{"formula": "CsCl-type AgGd", "lab value": "volume 24.11 Å³/atom (diffraction)", "xc": "SevenNet-0 (machine-learned potential)", "V/N [Å³/atom]": 25.0}
{"formula": "Ge3Si3N8", "sg": "P-6", "xc": "r2SCAN", "cell parameter a [Å]": 7.824, "unit cell dimension c [Å]": 2.991, "theoretical density [g/cc]": 4.338, "average nearest-neighbor distance ⟨dNN⟩ [Å]": 1.762}
{"formula": "Ta₃NbC₄", "sg": "C2/m, monoclinic", "case": "+0.8% [010] uniaxial strain", "xc": "r2SCAN", "cell parameter a [Å]": 10.46, "lattice constant b [Å]": 3.186, "unit cell dimension c [Å]": 5.471, "theoretical density [g/cc]": 12.65, "average nearest-neighbor distance ⟨dNN⟩ [Å]": 2.230, "shortest Ta–X distance (X in the first shell) [Å]": 2.223}
{"formula": "CdMgW₂O₈", "sg": "P2, monoclinic", "xc": "LDA", "avg. NN distance at the Mg site (6 neighbors) [Å]": 2.104}
{"formula": "Ta2S5", "sg": "Pmmn", "xc": "MACE-MPA-0 (machine-learned potential)", "remark": "doubtful: it relaxed to a cell whose proportions differ from the given one's by over 8%", "V/N [Å³/atom]": 30.4}
{"formula": "Al₂NP", "sg": "P3m1, trigonal", "case": "-2.25% (101̄0) biaxial strain", "xc": "MACE-MPA-0 (machine-learned potential)", "total energy per atom referenced to zero strain [meV atom⁻¹]": 10.66, "average of the two in-plane principal stresses (tension taken as positive) [GPa]": -5.024}
{"formula": "Na₂PbZnBr₆", "sg": "P4/mmm, tetragonal", "case": "at 1.5 gigapascals", "xc": "SevenNet-0 (machine-learned potential)", "V/N [Å³/atom]": 33.6}
{"formula": "2H-NbS₂", "case": "at 2 gigapascals", "xc": "PBE+D3(BJ)", "(V − V0)/V0 [%]": -3.581}
{"formula": "TiSeTe", "sg": "P6̄m2, hexagonal", "case": "cell parameters taken from MoSeTe", "xc": "PBE+D3(BJ)", "density of states within about 0.2 eV of the Fermi energy [states/eV per atom]": 0.733}
{"formula": "PbSc₂ZrO₆", "sg": "P4/mmm, tetragonal", "xc": "SevenNet-0+D3(BJ) (machine-learned potential)", "remark": "without LO-TO splitting", "highest Γ-point phonon frequency [cm-1]": 852}
{"formula": "Na₂CuVF₆", "sg": "P2₁/c, monoclinic", "xc": "PBE+U", "computed Eg sampled on the k-grid (possibly larger than the full-zone gap, set to 0 when less than 0.1 eV) [eV]": 2.30}
{"formula": "CoNiAu₂Sn₄", "sg": "C2/m, monoclinic", "case": "-4.5% (001) biaxial strain", "xc": "WC", "V/N [Å³/atom]": 18.8}
{"formula": "In₂GaP₂Sb", "sg": "P3m1, trigonal", "xc": "PET-MAD-S 1.6 (machine-learned potential)", "stiffness matrix element C44 [GPa]": 24.82, "VRH Poisson's ratio": 0.296, "empirically estimated Vickers hardness [GPa]": 4.062, "aggregate compressional wave velocity VP [km s⁻¹]": 4.300, "transverse elastic wave velocity in the polycrystal [km s⁻¹]": 2.315, "elastic Debye temperature θD [K]": 257.6}
{"formula": "rutile GeO₂", "case": "+0.75% [001] uniaxial strain", "lab value": "unstrained GeO2 (rutile, P42/mnm): optical gap 5.35 eV (direct-allowed transition)", "xc": "GW (G₀W₀@PBEsol)", "computed min. direct gap [eV]": 3.565}
{"formula": "3R-WS₂", "lab value": "volume 17.74 Å³/atom (diffraction)", "xc": "PBE+D3(BJ)", "V/N [Å³/atom]": 17.4}
{"formula": "BaCaTi₂O₆", "sg": "P4/mmm, tetragonal", "case": "-1% [001] uniaxial strain", "xc": "PBE", "remark": "doubtful", "orientationally averaged effective hole mass (harmonic average) [mₑ]": 1.214}
{"formula": "TiMoS₄", "sg": "P6̄m2, hexagonal", "case": "+1.5% [11̄00] uniaxial strain", "xc": "LDA", "total energy per atom referenced to zero strain [meV atom⁻¹]": 2.244, "axial stress under uniaxial loading (tensile positive) [GPa]": 2.717}
{"formula": "Pd3Ni5", "sg": "Pm", "case": "+2.4% biaxial strain in the (001) plane", "xc": "PBEsol", "density of states within about 0.2 eV of the Fermi energy [states/eV per atom]": 1.963, "spin polarization near EF [%]": -80.10, "maximum spin magnetic moment on a single atom [Bohr magnetons]": 0.796, "total energy per atom referenced to zero strain [meV atom⁻¹]": 13.09, "average of the two in-plane principal stresses (tension taken as positive) [GPa]": 6.577}
{"formula": "RuCoNi", "sg": "P21/m", "case": "+1.5% biaxial strain in the (100) plane", "xc": "PBEsol", "magnetic moment [μB per atom]": 0.52}
{"formula": "NaCl-type ScSb", "case": "cell parameters taken from ScBi", "xc": "r2SCAN+SOC", "D(EF) [states/eV per atom]": 0.139}
{"formula": "AuCuAl", "sg": "P3m1, trigonal", "case": "at 9 gigapascals", "xc": "PBEsol", "computed band gap Eg [eV]": 0.00}
{"formula": "YLuO₃", "sg": "R32, rhombohedral", "xc": "PBEsol", "stiffness matrix element C33 [GPa]": 190.3, "stiffness matrix element C44 [GPa]": 69.99, "VRH Poisson's ratio": 0.307, "aggregate compressional wave velocity VP [km s⁻¹]": 5.729, "transverse elastic wave velocity in the polycrystal [km s⁻¹]": 3.022, "elastic Debye temperature θD [K]": 418.6}
{"formula": "InGa₃Se₃S", "sg": "P3m1, trigonal", "case": "at 1 gigapascals", "xc": "PBE+D3", "CBM effective mass [mₑ]": 0.11}
{"formula": "zinc-blende GeC", "sg": "F4̄3m, cubic", "case": "+1% (001) biaxial strain", "xc": "PBEsol", "theoretical density [g/cc]": 5.839, "average nearest-neighbor distance ⟨dNN⟩ [Å]": 1.985, "shortest Ge–X distance (X in the first shell) [Å]": 1.985, "d_max from Ge to its first coordination shell [Å]": 1.985, "relative change in the (001) interplanar spacing [%]": -0.702}
{"formula": "MgGeAs₂", "sg": "Pna2₁, orthorhombic", "xc": "PET-OMat-S+D3(BJ) (machine-learned potential)", "lowest ω_opt(Γ) (< 0 if imaginary) [cm-1]": 47.45}
{"formula": "CdHgSSe", "sg": "P3m1, trigonal", "case": "+1.6% [0001] uniaxial strain", "xc": "MACE-MPA-0 (machine-learned potential)", "V/N [Å³/atom]": 28.8}
{"formula": "Sn₂CO₆", "sg": "C222, orthorhombic", "xc": "PBEsol+D3(BJ)", "heat of formation [eV per atom]": -1.12}
{"formula": "SnSi₂CGe₂", "sg": "P3m1, trigonal", "case": "(0001) in-plane biaxial strain of +2%, no out-of-plane cell relaxation", "xc": "r2SCAN", "average nearest-neighbor distance ⟨dNN⟩ [Å]": 2.217, "shortest Ge–X distance (X in the first shell) [Å]": 2.384, "d_max from Ge to its first coordination shell [Å]": 2.663}
{"formula": "NaEuTl2", "sg": "P4/mmm", "xc": "PBE", "magnetic moment [μB per atom]": 1.78}
{"formula": "SnGe2S3", "sg": "C2/m", "xc": "MACE-MPA-0 (machine-learned potential)", "remark": "without LO-TO splitting", "highest Γ-point phonon frequency [cm-1]": 245}
{"formula": "FeCoPdNi", "sg": "Pmmm", "case": "-1.5% biaxial strain in the (100) plane", "xc": "PBEsol", "cell parameter a [Å]": 3.625, "lattice constant b [Å]": 3.527, "unit cell dimension c [Å]": 3.636, "theoretical density [g/cc]": 9.999, "average nearest-neighbor distance ⟨dNN⟩ [Å]": 2.529, "shortest Ni–X distance (X in the first shell) [Å]": 2.529}
{"formula": "HfV3O8", "sg": "Immm", "xc": "PBE", "remark": "without LO-TO splitting", "highest Γ-point phonon frequency [cm-1]": 725}